rhombohedral InGaMgO4 (#160), substitutional Li impurity at the Mg site (Li_Mg), 1 out of 4; optB88-vdW; calculated max. energy gap near E_F: 1.756 eV; calculated occupied-unoccupied gap: 0.000 eV
Mn3O4 (I41/amd), neutral Mn vacancy (site 2 of 2), 28-atom cell; PW91 (remark: doubtful: the moment doesn't fit the electron count, so bands are partly filled on this k-mesh); calculated max. energy gap near E_F: 0.374 eV; calculated occupied-unoccupied gap: 0.000 eV
monoclinic Hf2ZrTiO8 (#6), substitutional In impurity at the Hf site (In_Hf) (site 1 of 2), 1 out of 4; revPBE; calculated max. energy gap near E_F: 2.911 eV; calculated occupied-unoccupied gap: 0.051 eV
tetragonal Pb2MoWO8 (#82), neutral interstitial H atom (H_i), 24-site supercell; HSE06@PBE (remark: doubtful); calculated max. energy gap near E_F: 1.882 eV
trigonal Se (#152), neutral interstitial Li atom (Li_i), (0001)-oriented, in-plane biaxial strain of -1%, supercell size 27 atoms; r2SCAN; calculated max. energy gap near E_F: 0.474 eV; calculated occupied-unoccupied gap: 0.000 eV [expt.: undoped Se (P3121): band gap = 1.74 eV]
Sc2SeTe2, neutral Te monovacancy (V_Te) (6-fold site) in a sheet, 35-site supercell; PBEsol; calculated max. energy gap near E_F: 0.604 eV; calculated occupied-unoccupied gap: 0.372 eV
orthorhombic Sn2GeSiO8 (#35); PBE; calculated max. energy gap near E_F: 1.463 eV; calculated occupied-unoccupied gap: 1.463 eV
SnGeS4, neutral S vacancy in a sheet, 24-atom cell; LAK; calculated max. energy gap near E_F: 0.898 eV; calculated occupied-unoccupied gap: 0.898 eV
rhombohedral NaInSe2 (#166); mBJ; calculated max. energy gap near E_F: 2.148 eV; calculated occupied-unoccupied gap: 2.148 eV
trigonal InGa3S4 (#156), neutral S monovacancy (V_S) (site 2 of 4), 32-site supercell; HSE06@PBE; calculated max. energy gap near E_F: 0.831 eV; calculated occupied-unoccupied gap: 0.831 eV
MoS2, neutral S antisite on the Mo site (S_Mo) in a sheet, 36-site supercell; PBE; calculated max. energy gap near E_F: 0.514 eV; calculated occupied-unoccupied gap: 0.514 eV
rhombohedral Zn3Al2S6 (#146), substitutional In impurity at the Zn site (In_Zn), 1 out of 9; HSEsol; calculated max. energy gap near E_F: 2.278 eV; calculated occupied-unoccupied gap: 0.483 eV; net magnetic moment of the simulation cell (spin only): 0.999 μB; maximum atom-resolved spin moment: 0.293 μB
cubic Hf3N4 (#220), neutral N monovacancy (V_N), 28-site supercell; r2SCAN; calculated max. energy gap near E_F: 0.965 eV; calculated occupied-unoccupied gap: 0.000 eV [expt.: undoped Hf3N4 (cubic (c-Hf3N4), I-43d): band gap = 1.8 eV]
cubic PbCl2 (#225), neutral Cl monovacancy (V_Cl), 24-site supercell; r2SCAN; calculated max. energy gap near E_F: 2.994 eV; calculated occupied-unoccupied gap: 0.115 eV [expt.: undoped PbCl2 (orthorhombic, Pnma): band gap = 4.88 eV (298 K)]
trigonal Ga2AlN3 (#156), substitutional Hg impurity at the Ga site (Hg_Ga) (site 2 of 2), 1 out of 8; PBE; calculated max. energy gap near E_F: 1.053 eV; calculated occupied-unoccupied gap: 0.000 eV [expt.: Ga2AlN3 (alloy, P63mc): band gap = 4.09 eV (film, photoluminescence peak)]
trigonal Hf2Si3C5 (#156), substitutional Zr impurity at the Hf site (Zr_Hf) (site 1 of 2), 1 out of 8; HSE06@PBE; calculated max. energy gap near E_F: 1.997 eV; calculated occupied-unoccupied gap: 1.997 eV